DFT results

Task: estimate the PET-OMat-S (machine-learned potential) result for Li2SnGeS4 (space group I-42m, No. 121) (remark: without LO-TO splitting).
Answer: highest optical phonon frequency at Γ 384 1/cm

Q: What does GGA-PBEsol give for GaAl2BP4 (space group R3m, No. 160) (ε_biax = -1.2% in the (0001) plane) (remark: without LO-TO splitting)?
A: The highest optical phonon frequency at Γ is 718 1/cm.

Q: What does r2SCAN meta-GGA give for KTO (KTaO3) (space group Pm-3m, No. 221) (strained +1.8% in shear between [001] and [110]) (remark: without LO-TO splitting)?
A: The highest optical phonon frequency at Γ is 539 1/cm.
When unstrained KTaO3 (Pm-3m) is measured, the highest zone-centre phonon is 543 cm⁻¹ (powder, 300 K, infrared reflectivity).

Task: estimate the GGA-PBEsol result for SrPb2SnTe4 (space group P2/m, No. 10) (at the lattice parameters of CaPb2SnTe4) (remark: without LO-TO splitting).
Answer: highest optical phonon frequency at Γ 141 1/cm

Task: estimate the PET-OMat-S (machine-learned potential) result for IrPtSn4 (space group P4/mmm, No. 123) (remark: without LO-TO splitting).
Answer: highest optical phonon frequency at Γ 163 1/cm

Task: estimate the GGA-PBEsol result for TaNbMn (space group Imma, No. 74) (at the lattice parameters of TaVMn) (remark: without LO-TO splitting).
Answer: highest optical phonon frequency at Γ 447 1/cm

Q: What does PET-OMat-S (machine-learned potential) give for La3Cu (space group P4/mmm, No. 123) (remark: without LO-TO splitting)?
A: The highest optical phonon frequency at Γ is 101 1/cm.

Task: estimate the MACE-MPA-0 (machine-learned potential) result for RuRh2Ag (space group P3m1, No. 156) (remark: without LO-TO splitting).
Answer: highest optical phonon frequency at Γ 198 1/cm

Q: What does HSE06 hybrid DFT give for CdHgZn2S4 (space group Cm, No. 8) (at 6 gigapascals) (remark: without LO-TO splitting)?
A: The highest optical phonon frequency at Γ is 351 1/cm.

Q: What does r2SCAN meta-GGA give for MgLaMn2Al (space group I-4m2, No. 119) (remark: doubtful: it relaxed to a cell whose proportions differ from the given one's by over 8%; without LO-TO splitting)?
A: The highest optical phonon frequency at Γ is 265 1/cm.

Q: What does HSE06 hybrid DFT give for In3Al2As4Sb (space group R3m, No. 160) (remark: without LO-TO splitting)?
A: The highest optical phonon frequency at Γ is 365 1/cm.

Q: What does GGA-PBEsol give for Hf5Pt3 (space group P-4m2) (on the lattice of Ti5Pt3) (remark: without LO-TO splitting)?
A: The highest optical phonon frequency at Γ is 281 1/cm.